DFT results

[GGA-PBEsol] Mg4Pd3Au (R-3m), neutral Pd-on-Au antisite, 32-atom cell, from the pure elements: E_f = -0.21 eV
[MS1] ordered Hf₀.₅ZrTi₀.₅N (Amm2), carbon dopant on a nitrogen site (next to 2 Hf, 2 Ti and 2 Zr), 1 of 8 replaced: mean density of states in a window of roughly ±0.4 eV centred on EF = 0.498 states/eV per atom
[r²SCAN] TiNiAl₅ (R3m), cadmium dopant on an aluminum site (site 5 of 5), 1 of 20 replaced: substitutional energy = 0.92 eV
[MS2] ordered Hf₀.₅Ti₂.₅Si₂ (P4/m): calculated energy band gap = 0.00 eV
[DFT-LDA] Ca2MgPt4Al3 (P-4m2): mean density of states in a window of roughly ±0.4 eV centred on EF = 0.435 states/eV per atom
[GGA-PBEsol] FePt₄Pd₄ (I4/mmm): mean density of states in a window of roughly ±0.4 eV centred on EF = 1.111 states/eV per atom, degree of spin polarisation around EF = -7.10 %, max. atomic spin moment ms = 3.276 μB
[GGA-PBEsol] Mg₂Ga (P6̄2m), aluminum dopant on a magnesium site (next to 6 Ga and 6 Mg), 1 of 24 replaced: mean density of states in a window of roughly ±0.4 eV centred on EF = 0.425 states/eV per atom
[BEEF-vdW] V₆AlGe (Pm3̄): mean density of states in a window of roughly ±0.4 eV centred on EF = 1.392 states/eV per atom, degree of spin polarisation around EF = -5.87 %, max. atomic spin moment ms = 0.166 μB
[PET-OMat-S (machine-learned potential)] Hf₃ZrNi₄Ga₂BiSb (C2): atomic volume = 18.3 Å^3/atom
[r²SCAN] ScTi5Co6 (Immm): ΔHf = -0.42 eV atom⁻¹
[r²SCAN] (101̄0)-oriented Nb₃CN₂ surface (P6̄2m), 17.8-Å-thick slab: mean density of states in a window of roughly ±0.2 eV centred on EF = 0.462 states/eV per atom
[HISS] (001)-oriented Sn₃Se₄ surface (C2/m), 18.6-Å-thick slab: calculated energy band gap = 0.00 eV
[GGA-PBEsol] Y₂PtAl₆Ge₄ (R3̄m), neutral platinum antisite on the germanium site (7-fold site), supercell size: 52 atoms: mean density of states in a window of roughly ±0.4 eV centred on EF = 0.266 states/eV per atom
[HSE] PdAuSb2 (P-3m1), (10-10) surface, 7.4 Å film (remark: doubtful: it includes the strain energy of another functional's geometry): surface energy per unit area = 0.50 J/m2
[GGA-PBEsol] Hf₄NbMoC₂N₄ (P1): ΔHf = -1.23 eV atom⁻¹
[HSE] (100)-oriented Cs₂AuMnBr₆ surface (I4/mmm), 7.7-Å-thick slab: mean NN distance = 2.689 angstrom, distance between the top and bottom atomic planes of the slab = 7.400 angstrom, min. internuclear distance = 2.409 angstrom
[HSE] Pt₃In₂ (P6₃/mmc), magnesium dopant on an indium site (site 1 of 3), 1 of 16 replaced: mean density of states in a window of roughly ±0.4 eV centred on EF = 0.195 states/eV per atom
[rVV10] VSn₂S₅Se (Cm), isolated sheet, 2 ML: cleavage energy Ecl = 0.36 J/m2
[HSE] (100)-oriented ordered Cd₀.₈Zn₀.₂S surface (Imm2), 8.1-Å-thick slab: mean NN distance = 2.418 angstrom, distance between the top and bottom atomic planes of the slab = 6.615 angstrom, min. internuclear distance = 2.272 angstrom
[r²SCAN] (101̄1)-oriented Co₂PtNi₂ surface (R3̄m), 4.4-Å-thick slab: surface energy per unit area = 2.17 J/m2
[GGA-PBEsol] Nb3Mo13 (Pm-3m), Ti substituting for Mo (site 3 of 4), 1 in 26 (remark: doubtful): substitutional energy = -0.39 eV
[M06-SX] Hf₃TaNb₃C₇ (Cm): mean density of states in a window of roughly ±0.4 eV centred on EF = 0.182 states/eV per atom
[HSE] Sr2Cu2ZnO2S2 (I4/mmm), (100) surface, 4.0 Å film: calculated energy band gap = 1.10 eV [experiment: bulk Sr2Cu2ZnO2S2 (I4/mmm): band gap = 2.7 eV]
[r²SCAN] (010)-oriented CrGa₂Sb₂ surface (Ibam), 5.8-Å-thick slab: electron work function = 4.59 eV
[HSE06+D3(BJ)] TaMoS₂Se₂ (P3m1), iodine dopant on a selenium site (site 1 of 4), 1 of 12 replaced: mean density of states in a window of roughly ±0.4 eV centred on EF = 0.358 states/eV per atom
[mBEEF] Hf₂Nb₃C₅ (C2/m), tungsten dopant on a niobium site (site 2 of 2), 1 of 9 replaced (remark: doubtful: it includes the strain energy of another functional's geometry): substitutional energy = 1.71 eV
[r²SCAN] (100)-oriented ordered Na₀.₈Li₀.₂I surface (Immm), 4.4-Å-thick slab: surface energy per unit area = 0.19 J/m2
[SG4] Au₃InGaSb, film, in (100) orientation,, slab thickness of about 8 Å, surface indexed in the ordered cell: electron work function = 4.25 eV
[HSE] CaLa2Zn (P4/mmm), neutral Zn vacancy, 32-atom cell: mean density of states in a window of roughly ±0.4 eV centred on EF = 0.822 states/eV per atom
[DFT-LDA] Ba2Ca7Se3Te6 (Cm): directional harmonic mean hole mass ⟨1/mh*⟩⁻¹ = 0.342 mₑ, energy relative to the composition-weighted average of Ca₃SeTe₂ and Ba₃SeTe₂ in their P3̄m1 forms = 36.60 meV/atom
[HSE] (110)-oriented Mg₂NiAg surface (Fm3̄m), 6.7-Å-thick slab: electron work function = 4.00 eV
[GGA-PBEsol] Nb₂TiVO₈ (Imm2): mean density of states in a window of roughly ±0.4 eV centred on EF = 0.456 states/eV per atom, degree of spin polarisation around EF = 49.63 %, max. atomic spin moment ms = 1.545 μB